Ti2Co in I4/mcm by DFT (LDA) → calculated band gap 0.00 eV [lab value: Ti2Co (Fd-3m): band gap = 0 eV (a metal, no gap)]